{"formula": "Hf12Sn3TaO32", "sg": "P1", "xc": "r²SCAN0", "remark": "the magnetic order is undecided", "magnetic moment [μ_B/atom]": 0.02}
{"formula": "Ca3La3Ge4", "sg": "Amm2", "xc": "r²SCAN", "magnetic moment [μ_B/atom]": 0.00}
{"formula": "barium lanthanum ruthenium oxide (Ba2LaRuO6)", "sg": "C2/m, No. 12", "xc": "r²SCAN", "average volume per atom [Å^3/atom]": 15.7, "experiment": "Ba2LaRuO6 (P-1): volume 15.59 Å³/atom (diffraction)"}
{"formula": "ScSbS3 (0001)", "sg": "R-3m, No. 166", "xc": "r²SCAN+D4", "VBM depth below vacuum [eV]": 6.75}
{"formula": "Gd11InAl20O48", "sg": "F222", "case": "(011) surface", "xc": "r²SCAN", "remark": "may be polar", "γ_surf [J/m^2]": 2.36}
{"formula": "magnesium tantalum oxide (Mg4Ta6O19)", "sg": "I23, No. 197", "xc": "HSE06", "calculated band gap E_g [eV]": 4.53}
{"formula": "calcium gold silicide (CaAu2Si)", "sg": "P2_1/c, No. 14", "case": "(111) slab", "xc": "r²SCAN", "remark": "perhaps lowered by a distortion", "γ_surf [J/m^2]": 0.79}
{"formula": "calcium silver germanide (CaAg2Ge2)", "sg": "I4/mmm, No. 139", "xc": "r²SCAN", "mass density [g/cm3]": 6.54, "energy relative to competing phases [meV atom⁻¹]": 14, "cohesive energy of the solid [eV/atom]": 3.44, "total DOS at the Fermi energy [per eV per atom]": 0.27}
{"formula": "HfGe2Te4", "sg": "R-3m", "xc": "r²SCAN+rVV10", "average volume per atom [Å^3/atom]": 29.3}
{"formula": "rhombohedral BiAlO3", "sg": "R3c, No. 161", "case": "bismuth-on-aluminum antisite defect", "xc": "r²SCAN, against HSE06's band edges", "donor ionisation energy (E_C − E_D) [eV]": 1.91, "ionisation energy of the defect's deepest level with respect to the closer band edge [eV]": 1.91}
{"formula": "Zr6NiGa2 intermetallic", "sg": "P-62m, No. 189", "case": "(11-20) slab", "xc": "r²SCAN", "r²SCAN adsorption energy of F [eV]": -2.991}
{"formula": "Cd2GeTe4", "sg": "I-4, No. 82", "xc": "HSE06", "calculated lowest direct bandgap [eV]": 1.32, "calculated band-gap energy (incl. SOC) [eV]": 1.03, "mass density [g/cm3]": 5.67, "energy relative to competing phases [meV atom⁻¹]": 16}
{"formula": "vanadium beryllium tin arsenide (VBe8Sn7As16)", "sg": "I-4, No. 82", "xc": "r²SCAN", "maximum atomic magnetic moment μ_max [μB]": 1.31, "μ_0M_s [T]": 0.00}
{"formula": "LuGa(BO3)2", "sg": "R-3, No. 148", "xc": "r²SCAN", "bulk modulus [GPa]": 186}
{"formula": "manganese cobalt germanide (MnCo5Ge3)", "sg": "P6_3/mcm, No. 193", "case": "(10-10) slab", "xc": "r²SCAN", "remark": "on the first side of (10−10), C next to Co, O to Co and Ge", "r2SCAN dissociative adsorption energy of CO2 (adjacent fragments) [eV]": -0.53}
{"formula": "ordered ZnTe0.125Se0.875", "sg": "F-43m, No. 216", "xc": "r²SCAN+rVV10", "mass density [g/cm3]": 5.40, "energy relative to competing phases [meV atom⁻¹]": 13, "cohesive energy of the solid [eV/atom]": 2.96}
{"formula": "strontium aluminum oxide (Sr3Al2O6)", "sg": "P2_1/c, No. 14", "xc": "r²SCAN+rVV10", "formation energy [eV/atom]": -3.21, "experiment": "Sr3Al2O6 (Pa-3): formation enthalpy -3544.7 kJ/mol, or -3.3398 eV/atom (298 K)"}
{"formula": "Na2W2O7", "sg": "Cmc21", "xc": "r²SCAN", "modulus of rigidity (G) [GPa]": 48, "elastic modulus (E) [GPa]": 122}
{"formula": "Mg2Zr intermetallic", "sg": "I4/mmm, No. 139", "case": "(001) slab", "xc": "r²SCAN", "γ_surf [J/m^2]": 0.76}
{"formula": "gamma-Y2Si2O7", "case": "hydrogen interstitial", "xc": "derived from the study of a defect (r²SCAN, against HSE06's band edges), and from the study of self-trapping (r²SCAN, with the carrier's self-interaction removed)", "ΔE for replacing h⁺ with H⁺ [eV]": -1.28}
{"formula": "Ba3ZnON2", "sg": "P4/mmm", "case": "(110) surface", "xc": "the study of adsorption in HSE06 (starting from r²SCAN+rVV10's structures)", "HSE06 adsorption energy of CO [eV]": -2.29}
{"formula": "Ag2HgSiTe3Se", "sg": "Cm, No. 8", "case": "silicon vacancy defect", "xc": "the study of a defect in DD-RSH-CAM (with r²SCAN+rVV10's lattice and size correction)", "DD-RSH-CAM donor transition level below the conduction band minimum [eV]": 1.04, "defect acceptor level above the VBM (DD-RSH-CAM) [eV]": 0.93, "min(E_T − E_V, E_C − E_T) for the deepest defect level in DD-RSH-CAM [eV]": 0.14}
{"formula": "Lu3Pt4 intermetallic", "sg": "R-3, No. 148", "xc": "r²SCAN+rVV10", "modulus of rigidity (G) [GPa]": 37, "elastic modulus (E) [GPa]": 103}
{"formula": "ordered Cd0.5Zn0.5Te", "sg": "P-4m2, No. 115", "xc": "HSE06", "p-type Fermi surface complexity factor calculated with the HSE06 hybrid functional": 0.8, "smallest principal hole effective mass (HSE06) [m_0]": 0.40, "HSE06-calculated hole mass m_h along the highest-mass direction [m_0]": 0.58, "minimum vertical separation between the two highest valence bands near the VBM (HSE06) [eV]": 0.09, "assured valence-band Fermi surface complexity factor N_v*K* from HSE06": 0.8, "assured m*_DOS,h (HSE06) [m_0]": 0.39}
{"formula": "chromium titanium telluride (CrTiTe4)", "sg": "C2/m, No. 12", "xc": "r²SCAN+rVV10", "mass density [g/cm3]": 6.30, "energy relative to competing phases [meV atom⁻¹]": 14, "cohesive energy of the solid [eV/atom]": 3.71, "total DOS at the Fermi energy [per eV per atom]": 0.35}
{"formula": "Ag2CdSiTe2Se2", "sg": "C2", "xc": "r²SCAN+rVV10", "magnetic moment [μ_B/atom]": 0.00}
{"formula": "KCuHfTe3", "sg": "Cmcm", "xc": "r²SCAN+rVV10", "bulk modulus [GPa]": 32}
{"formula": "titanium niobium nitride (TiNbN2)", "sg": "P6_3/mmc, No. 194", "case": "(10-11) slab", "xc": "r²SCAN", "γ_surf [J/m^2]": 2.05}
{"formula": "yttrium tantalum nitride (YTa2N4)", "sg": "Cmcm, No. 63", "case": "zinc interstitial", "xc": "r²SCAN", "E_bind (single Zn interstitial) [eV]": -3.18, "voltage for inserting one zinc atom [V]": -1.59, "relaxation volume Ω_rel of an interstitial zinc atom [Å³]": 12.7, "Δμ_tot of the cell upon incorporation of a single Zn atom [μB]": 0.00}
{"formula": "zirconium silicide (Zr2Si)", "sg": "I4/mcm, No. 140", "xc": "r²SCAN", "mass density [g/cm3]": 6.01, "cohesive energy of the solid [eV/atom]": 6.18, "total DOS at the Fermi energy [per eV per atom]": 0.439, "experiment": "density 6.04 g/cm³ (Al2Cu type)"}
{"formula": "titanium tantalum carbide (TiTa5C6)", "sg": "C2/m, No. 12", "case": "(131) slab", "xc": "r²SCAN", "γ_surf [J/m^2]": 1.77}
{"formula": "LiSbTe2", "sg": "R-3m, No. 166", "case": "elements: metals", "xc": "r²SCAN+rVV10", "lowest antisite pair formation energy [eV]": 0.34}